With DFT (r2SCAN), we obtain for a neutral vacant La site in rock salt LaSb (32-atom cell) an average outward movement of the atoms coordinating the defect site of 0.046 Å and a largest displacement of a host atom of 0.046 Å.
Calculations on the (100) face of TaNbN [P4/nmm, #129] (7.8 Å film) with DFT-PBE yield an electronic DOS in a window of about ±0.2 eV centered on the Fermi energy of 0.739 states/eV per atom.
With DFT (r2SCAN), we obtain for a two-dimensional (2D) nanosheet of ordered Sn₀.₇₅Ge₀.₂₅Te₀.₇₅S₀.₂₅Se (remark: doubtful) an electronic DOS in a window of about ±0.4 eV centered on the Fermi energy of 0.319 states/eV per atom.
Calculations on AlGa3Sb3Bi [Pmm2] with PBE+D3(BJ) (remark: doubtful: it includes the strain energy of another functional's geometry) yield an energy of mixing ΔE_mix (reference states: Ga₄Sb₃Bi and Al₄Sb₃Bi, both in space group Pmm2) of 6.198 meV atom⁻¹.
With AM05, we obtain for ZrTi₂V₂N₅ [Immm, #71] an E_f of -1.70 eV/atom.
Calculations on a sheet of Sn3TeSe5 with DFT-PBEsol (remark: doubtful) yield an EA of 5.17 eV.
With PW91, we obtain for the (001) face of Co₃Al₄ [C2/m, #12] (13.5 Å film) a workfunction of 4.04 eV.
With HSE06@PBE, we obtain for the (0001) surface of β-Si3N4 [P63/m] (7.3 Å film) an EA of 3.40 eV. In experiments on Si3N4 (amorphous), the electron affinity is 2 eV.
Calculations on an O atom occupying a N lattice site (site 3 of 3) in ordered Hf₀.₂Zr₀.₈N [R3̄m, #166] (20% O) with DFT-PBE yield an electronic DOS in a window of about ±0.4 eV centered on the Fermi energy of 0.349 states/eV per atom.
With r²SCAN+D3(BJ), we obtain for MgCd2Zn2Te5 [R3m] (remark: doubtful: it includes the strain energy of another functional's geometry) an E_f of -0.61 eV/atom.
Calculations on a neutral Se vacancy in MoSSe [P-6m2] (24-atom cell, from the pure elements) with PET-MAD-S 1.6+D3(BJ) (machine-learned potential) yield a formation energy of 2.82 eV.
Calculations on the (0001) face of hcp Ag [P6₃/mmc, #194] (12.0 Å film) with DFT (LDA) yield an electronic DOS in a window of about ±0.2 eV centered on the Fermi energy of 0.295 states/eV per atom.
With DFT-PBEsol, we obtain for the (001) face of MnSe₂ [Pa3̄, #205] (8.7 Å film) (remark: not the ground state) a mean nearest-neighbour (NN) spacing of 2.363 Å, a vertical distance between the film's topmost and bottommost nuclei of 7.650 Å and a minimum interatomic distance of 2.334 Å.
With HSE06@PBE, we obtain for the (11-20) surface of NaBiS2 [R-3m] (8.1 Å film) a computed direct band gap of 2.694 eV. In the lab, NaBiS2 (alloy, Fm-3m) shows a band gap of 1.4 eV (nanostructure, optical absorption).
Calculations on Mg₂SiO₄ [P3̄m1, #164] with PBEsol+D3(BJ) yield a computed largest energy gap near the Fermi level of 4.795 eV and a computed occupied-unoccupied gap of 4.795 eV. In experiments on Mg2SiO4 (forsterite, Pnma), the band gap is 8.4 eV (single crystal).
With DFT-PBE, we obtain for the (001) face of ZnSnO₃ [C2/m, #12] (12.0 Å film) a surface energy per unit area of 0.58 J m-2.
With DFT-PBEsol, we obtain for In4Ga19GeAs24 [P3m1] (remark: doubtful) a maximum site-projected spin moment of 0.039 μB.
Calculations on Hf₂ZrSe₃Te₃ [P3m1, #156] with PBE+D3(BJ) yield an E_f of -1.09 eV/atom.
With DFT-PBE, we obtain for the (100) face of LaIrSi₃ [I4mm, #107] (6.4 Å film) a mean nearest-neighbour (NN) spacing of 2.535 Å, a vertical distance between the film's topmost and bottommost nuclei of 4.413 Å and a minimum interatomic distance of 2.320 Å.
With PET-OMAD-S (machine-learned potential), we obtain for the (100) face of HfWO₄ [P2₁, #4] (9.8 Å film) a surface energy per unit area of 1.24 J m-2.
Calculations on the (10-10) surface of ScVC2 [R-3m] (4.4 Å film) with DFT-PBE yield a surface energy per unit area of 2.82 J m-2.
With SevenNet-l3i5 (machine-learned potential), we obtain for RuNiAl₂ [P4/mmm, #123] a bulk elastic modulus of 173 GPa.
Calculations on AgTe₂Se [I4/mmm, #139] with SevenNet-0 (machine-learned potential) yield an E_f of -0.05 eV/atom.
Calculations on the (010) surface of Mn2Fe2Co [Cm] (4.8 Å film) with vdW-DF-cx (remark: doubtful) yield an electronic DOS in a window of about ±0.2 eV centered on the Fermi energy of 1.346 states/eV per atom, a spin polarization P close to the Fermi level of -5.45 % and a maximum site-projected spin moment of 3.082 μB.
Calculations on a Mo atom occupying a Ta lattice site (site 2 of 2) in ZrTa₄C₅ [C2/m, #12] (1 in 12) with DFT-PBE yield an electronic DOS in a window of about ±0.4 eV centered on the Fermi energy of 0.284 states/eV per atom.
With DFT-PBEsol, we obtain for NiPt [R3̄m, #166] a cell parameter a of 2.679 Å, a lattice constant c of 12.55 Å, a ρ_calc of 16.20 g/cm³, a mean nearest-neighbour (NN) spacing of 2.602 Å and a minimum interatomic distance of 2.602 Å.
Calculations on AgAl5 [C2/m] with EAM (force field) yield a volume of 16.6 A^3/atom.
Calculations on MnFeIn₄O₈ [F4̄3m, #216] with DFT-PBE (remark: not the ground state; doubtful: it includes the strain energy of another functional's geometry) yield an energy of mixing ΔE_mix (reference states: FeIn₂O₄ and MnIn₂O₄, both in space group Fd3̄m) of 0.984 meV atom⁻¹.
With SevenNet-l3i5 (machine-learned potential), we obtain for Ge4Si [C2/m] a volume of 23.0 A^3/atom.
Calculations on the (112̄0) face of BaAl₂P₂ [P6₃/mmc, #194] (6.0 Å film) with MACE-MPA-0 (machine-learned potential) yield a surface energy per unit area of 0.59 J m-2.
Calculations on rock-salt LiCl [Fm-3m] with r²SCAN+D3(BJ)-ATM yield an ε(0) of 11.3. In experiments on it, the static permittivity is 11.95.
Calculations on melonite (NiTe₂) with DFT-PBE yield a cell parameter a of 3.903 Å, a lattice constant c of 5.285 Å, a ρ_calc of 7.475 g/cm³, a mean nearest-neighbour (NN) spacing of 2.611 Å and a minimum interatomic distance of 2.611 Å. As measured, it has a = 3.869, c = 5.308 Å (melonite, cadmium iodide type) and a density of 7.575 g/cm³ (melonite, X-ray density).